DFT results

r2SCAN run on ordered RhAsTe0.75S0.25 (Cm, No. 8) finished: formation enthalpy = -0.54 eV/atom
r2SCAN run on Ti3Ga5 (Pmmm) finished: lowest zone-center optical phonon frequency (negative if imaginary) = 107.3 cm⁻¹
BLYP run on SrZrP2O8 (P-3, No. 147) finished: formation enthalpy = -2.91 eV/atom
r2SCAN run on BeZnTe2 (R3m, No. 160), under biaxial strain of +4.5% in the (0001) plane finished: strain-induced change in total energy = 34.65 meV atom⁻¹, average in-plane stress (σxx + σyy)/2 (tensile > 0) = 4.499 GPa
r²SCAN+D3(BJ) run on BaBi2O6 (P-31m, No. 162) (remark: doubtful) finished: harmonic average of the effective mass of holes over crystal directions = 2.381 m₀
SevenNet-0 (machine-learned potential) run on Sr2CuInO3S (P4/nmm, No. 129), under biaxial strain of -0.8% in the (001) plane finished: strain-induced change in total energy = 0.972 meV atom⁻¹, average in-plane stress (σxx + σyy)/2 (tensile > 0) = -1.173 GPa
r2SCAN run on Au9InSb2 (P-3m1, No. 164) (remark: doubtful) finished: near-Fermi-level density of states (DOS, window half-width ≈ 0.4 eV) = 0.303 states/eV per atom
PBEsol+D3(BJ) run on alpha-O, at 3 GPa finished: maximum atom-resolved spin moment = 0.809 μ_B
PET-OMat-S (machine-learned potential) run on Sc2Au3Ag (P4mm) finished: formation enthalpy = -0.72 eV/atom
LAK run on Ni2SnSb (P-6m2), -1.2% biaxial strain in the (0001) plane finished: near-Fermi-level density of states (DOS, window half-width ≈ 0.2 eV) = 0.493 states/eV per atom, average band velocity magnitude at EF = 6.484 10⁵ m/s, strain-induced change in total energy = 2.819 meV atom⁻¹, average in-plane stress (σxx + σyy)/2 (tensile > 0) = -2.069 GPa
r2SCAN run on Sc3NiCu2 (Cmmm, No. 65) finished: formation enthalpy = -0.35 eV/atom
PET-OMat-S (machine-learned potential) run on ordered Ga0.5Al0.5P (P-4m2, No. 115), under biaxial strain of -0.8% in the (110) plane finished: strain-induced change in total energy = 1.119 meV atom⁻¹, average in-plane stress (σxx + σyy)/2 (tensile > 0) = -1.069 GPa
r2SCAN run on Cd5ZnSe4Te2 (Cm) finished: volume = 29.8 Å3/atom
HSE06 run on Ti3GaB (Pm-3m, No. 221) finished: calculated bandgap energy = 0.00 eV
r2SCAN run on AgTlGeBr6 (P312, No. 149) finished: formation enthalpy = -0.70 eV/atom
PBEsol run on Ti2NbAl9 (Fmmm, No. 69) finished: volume = 15.6 Å3/atom
r²SCANh run on Na2CuAs (Cmcm), -2% uniaxial strain along [001] finished: calculated min. direct gap = 1.601 eV, strain-induced change in total energy = 1.436 meV atom⁻¹, stress along the uniaxial loading direction (positive for tension) = -1.136 GPa
r2SCAN run on La2YCu3O6 (C2/m, No. 12) finished: highest Γ-point phonon frequency of the simulation cell = 663.5 cm⁻¹, ΔH_mix relative to LaCuO2 (R-3m) and YCuO2 (R-3m) = 8.320 meV atom⁻¹
PBEsol+DMFT run on Zr2Cr3Ir (R-3m, No. 166) finished: long-time d-shell moment in the paramagnet (maximum over sites) = 0.442 μ_B, largest instantaneous d-shell moment m_inst = 2.111 μ_B, mass enhancement m*/m = 1.322
r2SCAN run on BaS (P63/mmc) finished: volume = 32.6 Å3/atom; vs observed: BaS (Fm-3m): volume 32.58 Å³/atom (diffraction)
PET-MAD-S 1.6 (machine-learned potential) run on Na2AcYS4 (P2/m, No. 10) finished: lowest zone-center optical phonon frequency (negative if imaginary) = 64.09 cm⁻¹
PET-OMat-S (machine-learned potential) run on ordered Cd0.2Mg0.8S0.8Se0.2 (I-4m2, No. 119), under biaxial strain of -3% in the (110) plane finished: strain-induced change in total energy = 7.444 meV atom⁻¹, average in-plane stress (σxx + σyy)/2 (tensile > 0) = -1.690 GPa
TPSSh run on PdPt3Ag2S6 (C2/m, No. 12) finished: calculated bandgap energy = 0.93 eV
PBEsol run on PtNi2Zn (I-4m2, No. 119) (remark: without LO-TO splitting) finished: ω_max(Γ) = 250 cm⁻¹